formula, space group, system, experiment, functional, remark, result
In2Al4NSb5, P3m1, on the lattice of In2Ga4NSb5, -, DFT-LDA, -, DOS near EF (about ±0.4 eV) 0.155 states/eV per atom
ZrGeSiN4, Pm, -, -, GGA-PBE, -, hole conductivity effective mass (directional harmonic mean) 1.583 mₑ
FeSe (iron monoselenide), P6_3/mmc, ferromagnetic (0001) planes stacked antiferromagnetically, -, GGA-PBEsol, doubtful, magnetization M 0.00 Bohr magnetons per atom
La5YO9, R3, +3.6% isotropic strain within the (0001) plane, -, SevenNet-0 (machine-learned potential), -, mean atomic volume 16.5 Å³/atom
ZrPtCo2Si4, Pm, at 8 gigapascals, -, GGA-PBEsol, -, mean atomic volume 13.0 Å³/atom
TaW4CN4, P-6m2, -, -, GGA-PBE, -, mean atomic volume 10.5 Å³/atom
PbSnAs2, R3m, -, -, GGA-PBE, -, lowest zone-centre optic mode frequency (negative when imaginary) 16.42 cm^-1
SrSnTi2O6, P4/mmm, -, -, HSE03, -, "theoretical direct gap Eg,dir 2.454 eV"
SrNi2Ag3, P6/mmm, "+1% biaxial strain in the (0001) plane, other dimensions held", -, GGA-PBEsol, -, strain energy per atom 2.204 meV atom⁻¹; avg. in-plane stress (+ = tension) 1.981 GPa
HfNiSi, F-43m, "+3% biaxial strain in the (001) plane, other dimensions held", -, GGA-PBEsol, -, lowest zone-centre optic mode frequency (negative when imaginary) 219.3 cm^-1
Mg2Zn3O5, R3m, -, -, GGA-PBEsol, -, average electron effective mass 0.23 mₑ
AlBN2, P-3m1, -, -, PBE+D3(BJ), -, average electron effective mass 0.85 mₑ
CeSnO4, C2/c, -, -, GGA-PBEsol, doubtful, average electron effective mass 7.78 mₑ
Al3GaN4, Pm-3m, at 4 GPa, -, GGA-PBEsol, -, cell length a 4.077 Å; calculated density 5.065 g/cm^3; mean nearest-neighbour distance 2.038 Å; shortest Al–neighbor distance in the first coordination shell 2.038 Å; longest Al–X distance (X = first-shell neighbor) 2.038 Å; volumetric change -1.521 %
VMnNiGa, P-43m, -, -, GGA-PBE, -, magnetization M 0.00 Bohr magnetons per atom
WMo3O12, Pm, +1.2% isotropic strain within the (001) plane, -, rev-vdW-DF2, -, "theoretical direct gap Eg,dir 2.477 eV"
GaS (gallium monosulfide), -, isolated sheet, -, r2SCAN+D3(BJ), -, theoretical VBM–CBM gap 2.84 eV
WCr7N8, P3m1, -, -, PET-OMat-S (machine-learned potential), -, mean atomic volume 8.5 Å³/atom
VW2CN2, Amm2, -, -, GGA-PBEsol, -, mean atomic volume 9.7 Å³/atom
WMoO6, Imma, at 2 GPa, -, r²SCAN, -, "theoretical direct gap Eg,dir 0.492 eV"
TaSe2 (tantalum(IV) selenide), P6_3/mmc, -, -, PBE+D3(BJ), without LO-TO splitting, highest phonon wavenumber at q = 0 (without LO–TO splitting) 271 cm^-1
InGaO3, Cm, "ε_[010] = +1%, uniaxial", unstrained InGaO3 (P63/mmc): volume = 11.42 Å³/atom (diffraction), SevenNet-0 (machine-learned potential), -, mean atomic volume 12.8 Å³/atom
HfZrCl8, P-1, -1.2% isotropic strain within the (100) plane, -, HSE06@PBE, -, "theoretical direct gap Eg,dir 5.216 eV"
BiNiWO6, C2/m, -, -, PBE+U, -, cell length a 15.90 Å; lattice parameter b 3.774 Å; lattice constant c 8.101 Å; conventional unit cell angle β 105.7 °
HfZrTi2O8, P422, "ε_[110] = -3%, uniaxial", -, MACE-MPA-0 (machine-learned potential), -, mean atomic volume 10.7 Å³/atom
YScIn2N4, Cm, -1% isotropic strain within the (100) plane, -, GGA-PBE, -, strain energy per atom 3.178 meV atom⁻¹; avg. in-plane stress (+ = tension) -3.756 GPa
InGaSSe, P-6m2, -, -, HSE06@PBE, -, "theoretical direct gap Eg,dir 1.354 eV"
spinel magnesium orthogermanate, -, -, -, GLLB-SC, "doubtful: the pseudopotential, basis or grid may have caused an error", average electron effective mass 0.39 mₑ
HfZn3, Pm-3m, -, -, GGA-PBEsol, -, mean atomic volume 15.7 Å³/atom
ZnTe (zinc telluride), -, -, band gap = 2.28 eV (298 K), GW (G0W0@PBE), -, theoretical VBM–CBM gap 1.75 eV
AlB2-type zirconium boride, P6/mmm, "+3.6% strain along the [11-20] axis, no transverse cell relaxation", -, r²SCAN, without LO-TO splitting, highest phonon wavenumber at q = 0 (without LO–TO splitting) 762 cm^-1
La2ScTiO6, P4/mmm, at 6 gigapascals, -, GGA-PBE, doubtful, maximum local spin moment 0.136 Bohr magnetons